Simulation summary

Formula & Space group & Case & Theory & Remark & Result & experiment \\
\hline
Ag3 Ga2 In1 O6 & C2/m & - & r²SCAN & - & E$_{form}$ -1.3 eV per atom & - \\
Ba4 O3 & P$\bar{4}$3m & - & LDA & - & volume 30 Å³/atom & - \\
Cr1 F6 Ge1 In1 & P3 & in the unit cell of InSnCrF$_6$ & rVV10 & - & lowest zone-center optical phonon frequency (negative if imaginary) 41.95 cm⁻¹ & - \\
B1 Ni1 Sc1 Zn2 & P4/mmm & - & SevenNet-0 (machine-learned potential) & - & arithmetic mean of the Voigt and Reuss shear moduli 55.25 GPa; VRH-averaged elastic modulus E 148.7 GPa; C$_{11}$ 341.6 GPa; C$_{12}$ 75.96 GPa; C$_{13}$ 83.78 GPa; C$_{33}$ 278.6 GPa & - \\
Hf1 Ni1 Rh1 Zn1 & I$\bar{4}$m2 & - & r²SCAN & - & intrinsic resistivity at 300 K 12 μΩ-cm & - \\
Cu3As & Pm-3m & - & GGA-PBEsol & - & calculated energy band gap 0.7 eV & - \\
Ca4Ir2InGaN2 & I4/mmm & - & HISS & - & calculated energy band gap 0.0 eV & - \\
Bi4 Cl4 O1 S1 Se2 & Cm & under uniaxial strain of +1.5% in the [001] direction & r2SCAN+D3(BJ) & - & a-axis lattice constant 22.88 Å; lattice constant b 3.938 Å; unit-cell parameter c 7.644 Å; crystallographic density D$_x$ 6.005 g/cm3; nearest-neighbor distance averaged over all atoms 2.609 Å; minimum first-shell coordination distance d$_{min}$ of Bi 2.189 Å & - \\
O3 Sb1 Sc1 & R3m & - & SOGGA11 & doubtful & harmonic average of the effective mass of holes over crystal directions 3.153 m_0 & - \\
SrCuIn2Ge & I4mm & on the lattice of SrAuIn2Ge & rev-vdW-DF2 & - & calculated energy band gap 0.0 eV & - \\
Nb1 Pt2 & I4/mmm & - & PET-OMAD-S (machine-learned potential) & without LO-TO splitting & highest-frequency Γ mode without LO–TO splitting 171 cm⁻¹ & - \\
C3 Si5 & R3m & - & MACE-MPA-0 (machine-learned potential) & - & lowest zone-center optical phonon frequency (negative if imaginary) 93.12 cm⁻¹ & - \\
Co1 Mn1 Ni1 Sn1 & F$\bar{4}$3m & in the unit cell of MnCoNiAl & HSE & - & near-Fermi-level density of states (DOS, window half-width ≈ 0.2 eV) 0.110 states/eV per atom; degree of spin polarisation around E$_F$ 99.57 %; largest atomic spin magnetic moment 3.928 μ_B & - \\
Cd2 Hg2 S5 Zn1 & R3m & (0001)-plane biaxial strain: -1.5% & r²SCAN & without LO-TO splitting & highest-frequency Γ mode without LO–TO splitting 330 cm⁻¹ & - \\
ordered Ga$_{0.75}$Al$_{0.25}$N & P$\bar{4}$3m & +2.4% biaxial strain parallel to (001), zero out-of-plane strain & DD-r2SCANH & - & calculated energy band gap 3.6 eV & Ga0.75Al0.25N (alloy, P63mc): band gap = 3.95 eV (film, 106 nm, 300 K, spectroscopic ellipsometry) \\
Re1 V3 & P4/mmm & - & PET-OMat-S (machine-learned potential) & - & volume 14 Å³/atom & - \\
Ag2InGa & P4/mmm & - & r2SCAN+rVV10 & - & near-Fermi-level density of states (DOS, window half-width ≈ 0.2 eV) 0.313 states/eV per atom & - \\
Cd1 Mg2 Te4 Zn1 & Cm & under uniaxial strain of -0.75% in the [010] direction & GGA-PBEsol & - & calculated minimum direct band gap 1.368 eV & - \\
Y2ZrP3 & Fmmm & - & HISS & - & calculated energy band gap 0.0 eV & - \\
As1 Cl4 F1 Fr2 O1 & I4mm & under uniaxial strain of -2.4% in the [001] direction & GGA-PBEsol & - & ΔE vs. the undeformed cell 0.889 meV per atom; uniaxial stress (tension positive) -0.430 GPa & - \\
C3 Hf1 W2 & P$\bar{3}$m1 & - & GGA-PBEsol & - & bulk modulus B$_0$ 341 GPa & - \\
Al2 Ni1 Pt1 & Cm & - & GGA-PBEsol & - & ν$_{VRH}$ 0.340; polycrystalline longitudinal sound velocity 5.207 km s⁻¹; polycrystalline shear wave velocity 2.563 km s⁻¹; θ$_D$^el 361.3 K & - \\
Au2 Ba3 Pt1 Sb3 & R32 & - & r²SCAN & - & E$_{form}$ -1.1 eV per atom & - \\
Al4 Ga3 Zn1 & Imm2 & - & PET-OMAD-S (machine-learned potential) & - & arithmetic mean of the Voigt and Reuss shear moduli 15.47 GPa; VRH-averaged elastic modulus E 43.00 GPa; ν$_{VRH}$ 0.390; polycrystalline longitudinal sound velocity 4.271 km s⁻¹; polycrystalline shear wave velocity 1.817 km s⁻¹; θ$_D$^el 238.1 K & - \\
Cd1 S1 & R3m & (0001)-plane biaxial strain: +0.75% & HSE & - & lowest zone-center optical phonon frequency (negative if imaginary) 31.86 cm⁻¹ & - \\
Hf2 Mo1 N3 & Immm & - & GGA-PBEsol & - & bulk modulus B$_0$ 300 GPa & - \\
In1 O2 Rb1 & R$\bar{3}$m & - & MACE-MPA-0 (machine-learned potential) & - & volume 16 Å³/atom & - \\
HfZr2N4 & Cm & - & SevenNet-l3i5 (machine-learned potential) & - & arithmetic mean of the Voigt and Reuss shear moduli 94.85 GPa; VRH-averaged elastic modulus E 240.2 GPa; Γ-point frequency of the computational cell's topmost phonon branch 673.9 cm⁻¹; energy of mixing ΔE$_{mix}$ (reference states: Hf$_3$N$_4$ and Zr$_3$N$_4$, both in space group C2/m) -2.365 meV per atom; ν$_{VRH}$ 0.266; polycrystalline longitudinal sound velocity 6.417 km s⁻¹ & - \\
Be2 Li3 Na1 S1 Te3 & Cm & - & GGA-PBEsol & doubtful & harmonic average of the effective mass of holes over crystal directions 0.501 m_0 & - \\
SrLaAu2Sn2 & C2/m & - & WC & - & volume 26 Å³/atom & - \\
zircon LuVO$_4$ & - & uniaxial [001] strain of +2.4%, laterally clamped & r²SCAN & - & ΔE vs. the undeformed cell 6.977 meV per atom; uniaxial stress (tension positive) 7.053 GPa & - \\
Ir2 Ni1 & Immm & - & GGA-PBEsol & - & near-Fermi-level density of states (DOS, window half-width ≈ 0.2 eV) 1.097 states/eV per atom; Fermi velocity averaged over the Fermi surface 3.731 10⁵ m/s; Drude plasma energy ħω_p averaged over directions 6.251 eV; orientationally averaged ρλ figure of merit 5.994 10⁻¹⁶ Ω m² & - \\